Calculated properties

Compound & Space group & Functional & Remark & Heat of formation [eV/atom] & experimental value \\
\hline
orthorhombic SSe$_{2}$Sr$_{3}$ & Immm, orthorhombic & PET-OMAD-S (machine-learned potential) & - & -2.12 & - \\
monoclinic Mo$_{3}$Ni$_{2}$ & C2/m, monoclinic & GGA-PBEsol & - & -0.03 & - \\
HfTi2Zn & P4/mmm & rev-vdW-DF2 & - & -0.12 & - \\
monoclinic Al$_{4}$Fe$_{6}$HfMn & C2/m, monoclinic & rVV10 & doubtful: it includes the strain energy of another functional's geometry & -0.25 & - \\
cubic AlAuHf & F-43m, cubic & PET-OMat-S (machine-learned potential) & - & -0.53 & - \\
orthorhombic ordered Ta$_{2.5}$Nb$_{0.5}$S$_{2}$ & Cmmm, orthorhombic & r²SCAN+D3(BJ) & - & -0.81 & - \\
trigonal Hf$_{2}$N$_{4}$VZr & P3m1, trigonal & r²SCAN & - & -1.59 & - \\
trigonal Be$_{3}$Mg$_{5}$S$_{6}$Se$_{2}$ & P3m1, trigonal & HSE & - & -1.28 & - \\
tetragonal Co$_{3}$Ga$_{4}$Ti & P4/mmm, tetragonal & r²SCAN & - & -0.26 & - \\
In3TePS & P3m1 & GGA-PBEsol & - & -0.27 & - \\
orthorhombic cobalt arsenic sulfide (CoAsS) & Pmn2$_{1}$, orthorhombic & GGA-PBEsol & - & -0.57 & - \\
SbAsTe3 & C2/m & LDA & - & -0.04 & - \\
AlB2-type hafnium diboride & P6/mmm, hexagonal & PET-OMat-S (machine-learned potential) & - & -1.00 & formation enthalpy = -323.3 kJ/mol (298 K, Langmuir evaporation near 2600 K) \\
tetragonal BrCdF$_{2}$K & P4/mmm, tetragonal & SCAN+rVV10 & - & -2.23 & - \\
rock-salt MgSe & Fm-3m & PET-OMAD-S+D3(BJ) (machine-learned potential) & - & -1.30 & formation enthalpy = -272 kJ/mol (NaCl type (B1), 298 K) \\
orthorhombic Al$_{5}$N$_{3}$O$_{3}$ & Pmm2, orthorhombic & LDA & - & -2.39 & - \\
tetragonal Al$_{4}$CuPd$_{2}$ & P4/mmm, tetragonal & PBEsol+SOC & doubtful: it includes the strain energy of another functional's geometry & -0.59 & - \\
Zn3Al & Cmmm & optPBE-vdW & - & 0.02 & - \\
cubic CMgSc$_{3}$ & Pm-3m, cubic & vdW-DF-cx & - & -0.37 & - \\
orthorhombic MgMn$_{2}$Se$_{2}$Te & Imm2, orthorhombic & LDA & not the ground state; doubtful: it includes the strain energy of another functional's geometry & -0.16 & - \\
monoclinic FH$_{3}$La$_{4}$Se$_{2}$Te$_{2}$ & Cm, monoclinic & HSE & - & -1.96 & - \\
tetragonal NiTiZr & I4mm, tetragonal & GGA-PBEsol & - & -0.28 & - \\
cubic O$_{6}$PRa$_{2}$Y & Fm-3m, cubic & LDA & doubtful: it includes the strain energy of another functional's geometry & -3.14 & - \\
monoclinic ordered Co$_{2}$Al$_{2}$Si$_{0.5}$Ge$_{0.5}$ & C2/m, monoclinic & GGA-PBEsol & - & -0.52 & - \\